| compound | symmetry | system | method | remark | electron band mass [m₀] | measured |
|---|---|---|---|---|---|---|
| orthorhombic CSi3O8 | Cmmm | - | WC | - | 0.51 | - |
| monoclinic VTaO5 | P21/m | [010], [001] shear strain component = +2.25% | DFT-PBE | doubtful | 4.00 | - |
| hexagonal GaInBi2O6 | P-6m2 | P = 6 GPa | WC | - | 0.38 | - |
| monoclinic In4Te5O | Cm | - | DFT-PBEsol | - | 0.13 | - |
| monoclinic AlGa2InO6 | Cm | P = 9 GPa | DFT-r2SCAN | - | 0.27 | - |
| tetragonal AlGaIn2P4 | P-4m2 | +1% (001) biaxial strain | DFT-PBEsol | - | 0.12 | - |
| cubic BiLi3 | - | -0.75% strain applied along the [111] axis | PBE+D3(BJ) | - | 0.34 | - |
| OsSb2 | Pnnm | - | DFT-r2SCAN | - | 0.67 | - |
| monoclinic BiSbO4 | P21/c | ε_biax = -4.5% in the (001) plane, all other strains zero | DFT-PBEsol | - | 0.42 | - |
| tetragonal TiCu2Cs2Se4 | P42/mcm | - | DFT-PBEsol | - | 0.78 | - |
| Li2InAlSe4 | I-4 | - | DFT-PBE | - | 0.26 | - |
| WO3 | Pm-3m | - | DFT-PBEsol | doubtful | 0.23 | WO3 (P21/c): electron mass = 0.9 m_e (298 K, approximate value) |
| orthorhombic TiSiO4 | Cmmm | - | SCAN | - | 0.90 | - |
| Cd2HgF6 | P-3m1 | - | WC | - | 0.38 | - |
| monoclinic CuTe2I | P21/c | [001], [010] shear strain component = +6.75% | PBE+D3(BJ) | doubtful: it relaxed to a cell whose proportions differ from the given one's by over 8% | 0.41 | - |
| SnZnO2 | P4mm | - | rev-vdW-DF2 | doubtful | 0.32 | - |
| trigonal TiO2 | P3121 | +1% strain applied along the [11-20] axis | GFN1-xTB (tight binding) | - | 1.99 | unstrained TiO2 (anatase, I41/amd): electron mass = 1 m_e (smallest effective mass, slightly oxygen-deficient) |
| orthorhombic Al4GaSb5 | Imm2 | +2% strain applied along the [010] axis | DFT-PBEsol | doubtful | 0.16 | - |
| Ba2LiScO4 | P4/mmm | - | DFT-PBEsol | - | 0.50 | - |
| tetragonal HfSi5N8 | I-4 | - | DFT-PBE | - | 0.46 | - |
| Y3Sc2GaN6 | P3m1 | - | DFT-PBEsol | - | 0.27 | - |
| orthorhombic TiZrN2Cl2 | Pmm2 | - | PBE+D3(BJ) | doubtful | 0.48 | - |
| MoWO6 | - | two-dimensional crystal, under an in-plane biaxial strain of +2% | DFT-r2SCAN | - | 0.71 | - |
| cubic HfSrO3 | Pm-3m | P = 6 GPa | DFT (LDA) | - | 0.45 | - |
| orthorhombic In2Ca2O5 | Ima2 | - | DFT-PBE | - | 0.33 | - |
| orthorhombic CaSr2F6 | Immm | P = 10 GPa | PBE+D4 | - | 0.53 | - |
| orthorhombic ZrHf3O8 | Amm2 | - | DFT-PBE | - | 0.89 | - |
| Mo2SSe3 | P3m1 | - | GFN1-xTB (tight binding) | doubtful: it relaxed to a cell whose proportions differ from the given one's by over 8% | 0.90 | - |
| beta-BiI | - | +1.5% strain applied along the [100] axis | DFT (LDA) | - | 0.17 | BiI (C2/m): electron mass = 0.15 m_e (2.6e+18 carriers per cm³, in the basal plane, Shubnikov-de Haas cyclotron mass) |
| GeSi2O6 | C222 | - | DFT-PBE | - | 0.55 | - |
| orthorhombic GaB3N3P | Pmm2 | P = 2 GPa | rev-vdW-DF2 | doubtful | 0.56 | - |
| K2SiO3 | C2/c | - | rev-vdW-DF2 | - | 0.53 | - |